crystal; symmetry; case; theory; result; expt.
molybdenum platinum silicide MoPtSi; Pnma; -; r²SCAN; "theoretical density 12.24 g cm⁻³; mean nearest-neighbor separation 2.391 Å; a-axis lattice constant 6.029 Å; cell parameter along the b axis 3.973 Å; unit-cell parameter c 7.229 Å; average nearest-neighbor distance around Pt (CN = 4) 2.436 Å"; -
BiInAsP; P3m1; 3 + 3 superlattice; GGA-PBEsol; "theoretical density 7.652 g cm⁻³; mean nearest-neighbor separation 2.802 Å; a-axis lattice constant 3.911 Å; unit-cell parameter c 21.12 Å; average nearest-neighbor distance around As (CN = 6) 2.913 Å; average nearest-neighbor distance around P (CN = 6) 2.820 Å"; -
scandium cobalt iridium boride Sc2Co3Ir3B4; P6/mmm; superlattice with a 1 + 1 repeat; GGA-PBEsol; "theoretical density 10.66 g cm⁻³; mean nearest-neighbor separation 2.194 Å; a-axis lattice constant 5.269 Å; unit-cell parameter c 5.743 Å; average nearest-neighbor distance around Ir (CN = 4) 2.173 Å; average nearest-neighbor distance around Co (CN = 4) 2.014 Å"; -
HfTiI5Br; Cm; superlattice with a 1 + 1 repeat; rev-vdW-DF2; "theoretical density 5.549 g cm⁻³; mean nearest-neighbor separation 2.751 Å; a-axis lattice constant 7.063 Å; cell parameter along the b axis 12.48 Å; unit-cell parameter c 6.388 Å; interaxial angle β in the conventional cell 90.46 deg"; -
SnSi4C; Cm; -; r²SCAN; "theoretical density 3.706 g cm⁻³; mean nearest-neighbor separation 2.123 Å; a-axis lattice constant 12.44 Å; cell parameter along the b axis 3.628 Å; unit-cell parameter c 5.313 Å; interaxial angle β in the conventional cell 114.7 deg"; -
tantalum monoarsenide (TaAs); I4_1md; -; r²SCAN; "theoretical density 12.21 g cm⁻³; mean nearest-neighbor separation 2.613 Å; a-axis lattice constant 3.443 Å; unit-cell parameter c 11.74 Å; average nearest-neighbor distance around As (CN = 6) 2.618 Å"; a = 3.437, c = 11.656 Å (body-centred tetragonal, earlier structural studies)
intermetallic Hf2ZrScNb4; Cmm2; superlattice with a 2 + 2 repeat; r²SCAN; "theoretical density 8.793 g cm⁻³; mean nearest-neighbor separation 2.794 Å; a-axis lattice constant 3.376 Å; cell parameter along the b axis 5.055 Å; unit-cell parameter c 38.28 Å; average nearest-neighbor distance around Zr (CN = 14) 3.253 Å"; -
ZrSnO4; Pmmn; 2 + 2 superlattice; HSE; "theoretical density 6.700 g cm⁻³; mean nearest-neighbor separation 2.035 Å; a-axis lattice constant 3.549 Å; cell parameter along the b axis 3.590 Å; unit-cell parameter c 10.66 Å; average nearest-neighbor distance around Zr (CN = 4) 2.040 Å"; -
Sc4CuAuZnAl; R-3m; superlattice with a 2 + 2 repeat; r²SCAN; "theoretical density 5.926 g cm⁻³; mean nearest-neighbor separation 2.830 Å; a-axis lattice constant 4.725 Å; unit-cell parameter c 46.31 Å; average nearest-neighbor distance around Cu (CN = 14) 3.070 Å; average nearest-neighbor distance around Au (CN = 14) 3.107 Å"; -
Mo2AsP; Pmm2; superlattice with a 3 + 3 repeat; r²SCAN; "theoretical density 8.079 g cm⁻³; mean nearest-neighbor separation 2.489 Å; a-axis lattice constant 3.248 Å; cell parameter along the b axis 3.293 Å; unit-cell parameter c 17.17 Å; average nearest-neighbor distance around P (CN = 6) 2.474 Å"; -
AuInGeS4; I-4; -; GGA-PBEsol; "theoretical density 5.500 g cm⁻³; mean nearest-neighbor separation 2.312 Å; a-axis lattice constant 5.410 Å; unit-cell parameter c 10.57 Å; average nearest-neighbor distance around S (CN = 3) 2.403 Å"; -
potassium gold aluminum oxide KAuAl2O4; P-6m2; superlattice with a 1 + 1 repeat; r²SCAN; "theoretical density 6.704 g cm⁻³; mean nearest-neighbor separation 2.107 Å; a-axis lattice constant 2.885 Å; unit-cell parameter c 12.16 Å; average nearest-neighbor distance around K (CN = 12) 2.747 Å; average nearest-neighbor distance around Au (CN = 12) 2.794 Å"; -
intermetallic Hf2Au2InGa; R3m; superlattice with a 1 + 1 repeat; r²SCAN; "theoretical density 12.30 g cm⁻³; mean nearest-neighbor separation 2.698 Å; a-axis lattice constant 4.467 Å; unit-cell parameter c 21.92 Å; average nearest-neighbor distance around In (CN = 4) 2.761 Å; average nearest-neighbor distance around Ga (CN = 4) 2.714 Å"; -
magnesium aluminum yttrium carbide MgAlY6C2; P4/mmm; superlattice with a 2 + 2 repeat; r²SCAN; "theoretical density 4.190 g cm⁻³; mean nearest-neighbor separation 2.661 Å; a-axis lattice constant 4.924 Å; unit-cell parameter c 19.90 Å; average nearest-neighbor distance around Mg (CN = 12) 3.529 Å; average nearest-neighbor distance around Al (CN = 12) 3.460 Å"; -
Ni2TeSe3S3; P31m; 1 + 1 superlattice; GGA-PBEsol; "theoretical density 5.884 g cm⁻³; mean nearest-neighbor separation 2.387 Å; a-axis lattice constant 6.292 Å; unit-cell parameter c 4.758 Å; average nearest-neighbor distance around Se (CN = 2) 2.438 Å; average nearest-neighbor distance around S (CN = 2) 2.295 Å"; -
TiNiPt2AlGa; Pmm2; superlattice with a 2 + 2 repeat; r²SCAN; "theoretical density 11.58 g cm⁻³; mean nearest-neighbor separation 2.571 Å; a-axis lattice constant 3.871 Å; cell parameter along the b axis 3.915 Å; unit-cell parameter c 22.46 Å; average nearest-neighbor distance around Al (CN = 12) 2.697 Å"; -
AgIn3SbAsSe2; Pmm2; superlattice with a 3 + 3 repeat; r²SCAN; "theoretical density 5.594 g cm⁻³; mean nearest-neighbor separation 2.671 Å; a-axis lattice constant 4.399 Å; cell parameter along the b axis 13.21 Å; unit-cell parameter c 12.37 Å; average nearest-neighbor distance around Sb (CN = 4) 2.792 Å"; -
FeCoGaGe; P4/mmm; 2 + 2 superlattice; GGA-PBEsol; "theoretical density 9.134 g cm⁻³; mean nearest-neighbor separation 2.460 Å; a-axis lattice constant 4.061 Å; unit-cell parameter c 11.34 Å; average nearest-neighbor distance around Co (CN = 8) 2.482 Å; average nearest-neighbor distance around Fe (CN = 8) 2.471 Å"; -
HfVSe2S2; P3m1; superlattice with a 4 + 4 repeat; rVV10; "theoretical density 5.720 g cm⁻³; mean nearest-neighbor separation 2.554 Å; a-axis lattice constant 3.576 Å; unit-cell parameter c 23.67 Å; average nearest-neighbor distance around Se (CN = 3) 2.609 Å; average nearest-neighbor distance around S (CN = 3) 2.501 Å"; -
AgAuZnGeTe4; P2; superlattice with a 2 + 2 repeat; r²SCAN; "theoretical density 6.557 g cm⁻³; mean nearest-neighbor separation 2.668 Å; a-axis lattice constant 6.292 Å; cell parameter along the b axis 12.19 Å; unit-cell parameter c 6.296 Å; interaxial angle β in the conventional cell 90.00 deg"; -
tantalum tungsten nitride TaWN; P4/nmm; -; r²SCAN; "theoretical density 16.80 g cm⁻³; mean nearest-neighbor separation 2.200 Å; a-axis lattice constant 3.085 Å; unit-cell parameter c 7.872 Å; average distance from W to the nearest atom 2.195 Å"; -
zircon-type titanium orthosilicate; -; -; HSE; "theoretical density 4.033 g cm⁻³; mean nearest-neighbor separation 1.675 Å; a-axis lattice constant 6.257 Å; unit-cell parameter c 5.887 Å; average nearest-neighbor distance around Ti (CN = 8) 2.090 Å"; -
intermetallic Ti2TaNb; P2_1/m; superlattice with a 2 + 2 repeat; r²SCAN; "theoretical density 8.728 g cm⁻³; mean nearest-neighbor separation 2.796 Å; a-axis lattice constant 8.904 Å; cell parameter along the b axis 3.357 Å; unit-cell parameter c 9.411 Å; interaxial angle β in the conventional cell 90.10 deg"; -
magnesium zinc carbide MgZnC3; P2/m; superlattice with a 1 + 1 repeat; r²SCAN; "theoretical density 3.430 g cm⁻³; mean nearest-neighbor separation 1.649 Å; a-axis lattice constant 5.772 Å; cell parameter along the b axis 3.679 Å; unit-cell parameter c 6.375 Å; interaxial angle β in the conventional cell 115.9 deg"; -